DFT results

formula; space group; system; theory; remark; result; measured
Sc2RuNi; P4/mmm, no. 123; (110) slab, thickness t = 11.2 Å; LDA; doubtful: it includes the strain energy of another functional's geometry; E_surf 2.17 J/m^2; -
Mg3TiNi4; P4/mmm, no. 123; Ni-site Cu (9-fold site), 1-in-16 replacement; MACE-MPA-0 (machine-learned potential); -; substitutional energy 0.58 eV; -
Hf2Ti3N4; P-3m1, no. 164; N-site P (site 2 of 2), 1-in-16 replacement; HSE12; -; DOS within ~0.4 eV of EF 0.245 states/eV per atom; -
Y3NiGa3Si2; P-62m, no. 189; (10-10) slab, thickness t = 17.6 Å; LDA; -; WF 3.29 eV; -
CsAsH2; Cm, no. 8; -; PBEsol; -; "calculated maximum gap around the Fermi energy 1.715 eV; calculated E_LUMO − E_HOMO 1.715 eV"; -
BaAg3Sn; I4mm, no. 107; (100) slab, thickness t = 5.0 Å; PBEsol; -; WF 3.46 eV; -
Hf2Ir2CoNiAl2; P-4m2, no. 115; -; PBEsol; -; "a 4.348 Å; c 6.168 Å; crystallographic density Dx 13.00 g cm⁻³; mean nearest-neighbour (NN) spacing 2.664 Å; average bond length from Al to its 8 closest atoms 2.665 Å"; -
Cs2K2HgAs2; R-3m; neutral Hg vacancy, 28-atom cell; PBEsol; -; "calculated maximum gap around the Fermi energy 0.485 eV; calculated E_LUMO − E_HOMO 0.084 eV"; -
Zr2TiGe2; P4/mbm, no. 127; neutral Zr monovacancy, simulation box of 30 atoms; r2SCAN+D3(BJ); -; DOS within ~0.4 eV of EF 0.790 states/eV per atom; -
HMnOCl; Cmc21, no. 36; neutral O monovacancy, simulation box of 32 atoms; r2SCAN+rVV10; -; "total spin moment per cell 0.000 μB; maximum local spin moment 4.391 μB"; -
Zr3NbN4; R-3m; (11-20) surface, 6.4 Å film; optB88-vdW; doubtful: it includes the strain energy of another functional's geometry; E_surf 2.80 J/m^2; -
Cs2PaF7; C2/c; neutral F vacancy (site 1 of 4), 40-atom cell; PBEsol0; -; "calculated maximum gap around the Fermi energy 5.834 eV; calculated E_LUMO − E_HOMO 0.717 eV; total spin moment per cell 1 μB; maximum local spin moment 0.578 μB"; -
Ga3P2As; Cc, no. 9; neutral As-on-Ga antisite defect (site 2 of 3), pure-element reservoirs, 36-atom supercell; r2SCAN; -; formation energy 2.77 eV; -
zirconium trisulfide; -; ultrathin sheet; r2SCAN; -; ionization potential 6.31 eV; -
Os2B3; P63/mmc, no. 194; -; r2SCAN+SOC; -; DOS within ~0.4 eV of EF 0.175 states/eV per atom; -
SrNiGeN; P4/nmm; (100) surface, 5.6 Å film; PBEsol; doubtful; DOS within ~0.2 eV of EF 0.473 states/eV per atom; -
stannous bromide; Pnma, no. 62; -; DD-RSH-CAM; -; "calculated maximum gap around the Fermi energy 3.512 eV; calculated E_LUMO − E_HOMO 3.512 eV"; band gap 3.4 eV (powder, 300 K, diffuse reflectance)
Ca3Zn2As4; C2/m, no. 12; (010) slab, thickness t = 6.2 Å; r2SCAN+SOC; -; electron affinity 3.50 eV; -
KAuS3; C2/c, no. 15; -; LDA; -; "calculated maximum gap around the Fermi energy 1.713 eV; calculated E_LUMO − E_HOMO 1.713 eV"; -
MnFe5Pd2; Cmmm, no. 65; Pd-site Cd, 1-in-8 replacement; r2SCAN; -; "DOS within ~0.4 eV of EF 0.658 states/eV per atom; spin polarization P close to the Fermi level -56.66 %; total spin moment per cell 75.74 μB; maximum local spin moment 3.864 μB"; -
TiSnSSe3; -; neutral Sn-on-Se antisite defect (site 4 of 6) in a sheet, pure-element reservoirs, 36-atom supercell; r2SCAN; -; formation energy 1.17 eV; -
Sr2TlSbO6; R-3, no. 148; neutral Sr monovacancy, simulation box of 30 atoms; r2SCAN; -; "total spin moment per cell 2 μB; maximum local spin moment 0.332 μB"; -
Hf2Ta2Se2Te5S; Cm, no. 8; -; SevenNet-l3i5 (machine-learned potential); doubtful: it includes the strain energy of another functional's geometry; E_form -0.76 eV per atom; -
Cd4HgS3Se2; R3m, no. 160; (010) slab, thickness t = 8.4 Å; HSE06; -; ionization potential 6.39 eV; -